Q: What does r2SCAN meta-GGA give for hexagonal Hf2Zr3Sb3Se (space group P6_3/mcm)?
A: The heat of formation is -0.85 eV/atom.

Task: estimate the anisotropic Eliashberg theory in PBEsol result for Ac3Ir (space group C2/m).
Answer: anisotropic Eliashberg T_c 1.0 K

Q: What does r²SCAN+rVV10, for the best-conducting or the mean polarisation give for hexagonal BiNbS2 (space group P-6m2)?
A: The lowest plasmon excitation energy (polarization-averaged or polarized along the best-conducting direction) is 19.94 eV.

Task: estimate the r²SCAN+rVV10 result for rhombohedral KYTe2 (space group R-3m).
Answer: effective mass of electrons 0.50 m0

Q: What does r²SCAN+D4 give for β-bismuth monoiodide (space group C2/m)?
A: The crystal density is 6.73 g/cm^3 and the E_hull (compound itself excluded from the hull) is 10 meV/atom.

Q: What does r²SCAN+rVV10 give for orthorhombic Li2AgAs (space group Cmcm)?
A: The average volume per atom is 17.5 Å³ per atom.

Q: What does r2SCAN meta-GGA give for rhombohedral K3TlPb4O6 (space group R3)?
A: The crystal density is 6.75 g/cm^3, the E_hull (compound itself excluded from the hull) is 24 meV/atom and the energy of cohesion is 3.64 eV/atom.

Task: estimate the r2SCAN meta-GGA result for cubic Ca4Rh3CuH12 (space group Im-3m).
Answer: heat of formation -0.60 eV/atom

Q: What does r2SCAN meta-GGA give for orthorhombic Rb2HfAs2 (space group Ibam)?
A: The ε_∞ is 5.55.

Q: What does r2SCAN meta-GGA give for orthorhombic Sr2ZnO3 (space group Cmc2_1)?
A: The average volume per atom is 17.1 Å³ per atom.

Task: estimate the r2SCAN meta-GGA result for C14 Laves phase KPb2.
Answer: average volume per atom 35.2 Å³ per atom
Measurements on it find a volume of 34.44 Å³/atom (diffraction).

Q: What does r2SCAN meta-GGA give for Nd3TaO7 (space group Cmc21)?
A: The heat of formation is -3.59 eV/atom.